Na1 Sb1 Zn1 in P6_3/mmc by DFT-PBEsol (remark: without LO-TO splitting) → highest zone-center phonon frequency 221 cm-1
Ru1 Zn2 Zr2 in I4/mmm by DFT-PBEsol → resistivity times mean free path, ρλ (in the basal plane) 16.14 10⁻¹⁶ Ω m², resistivity times mean free path, ρλ (along c) 26.52 10⁻¹⁶ Ω m², Poisson's ratio (Hill average) 0.375, longitudinal speed of sound in a polycrystal 4.623 km/s, transverse speed of sound in a polycrystal 2.068 km/s, elastic Debye temperature 270.3 K
B1 Mg3 N3 in P4/mmm, P = 16 GPa by PET-MAD-S 1.6 (machine-learned potential) (remark: without LO-TO splitting) → highest zone-center phonon frequency 1869 cm-1
Al2 As3 B1 in P3m1, P = 3 GPa by DFT (r2SCAN) → calculated smallest direct gap 0.816 eV
In4 S3 Se1 Te2 in R3m by r2SCAN+D3(BJ) → formation energy -0.60 eV/atom
Al5P2AsBi2 in C2 by DFT (r2SCAN) → hole mass (harmonic mean over directions) 0.277 m_e
I6 Sr2 Zn1 in C2/m by hybrid DFT (HSE06) → mean electron effective mass 0.52 m_e
orthorhombic PtSi in Pnma, -1% uniaxial deformation along [001] by DFT (r2SCAN) (remark: without LO-TO splitting) → highest zone-center phonon frequency 414 cm-1
Hg2 Se1 Te1 in P3m1, in the Cd2SeTe lattice by MACE-MPA-0 (machine-learned potential) → lowest optical phonon at the zone centre (negative if imaginary) 20.30 cm⁻¹
Ge8 Pb1 Sn3 in P3m1, -2.25% equibiaxial strain in (11-20) by GFN1-xTB (tight binding) → volume 27.0 Å³/atom
Ru2CuAl in Pmmm by DFT (r2SCAN) → volume 13.0 Å³/atom
Ba3CaFe2O9 in P-3m1 by hybrid DFT (HSE06) → net magnetic moment 0.00 μB/atom
Br1 Cs2 I3 Sn1 in Immm by r2SCAN+D3(BJ)-ATM → calculated band gap 1.07 eV
Mg1 O5 Zn4 in I4/m by hybrid DFT (HSE06) → calculated band gap 3.14 eV; vs observed: Mg0.2Zn0.8O (wurtzite, P63mc): band gap = 3.58 eV (film, 300 K, UV-Vis transmittance and reflectance)
Ba4 Ge1 O8 Si1 in Pmn2_1, P = 8 GPa by hybrid DFT (HSE06) (remark: without LO-TO splitting) → highest zone-center phonon frequency 958 cm-1
ZrGeSb in P4/nmm, +1% uniaxial strain along [001] by DFT (LDA) → density of states within about 0.2 eV of the Fermi level 0.348 states/eV per atom, energy relative to the unstrained cell 1.285 meV/atom, uniaxial stress, positive in tension 1.917 GPa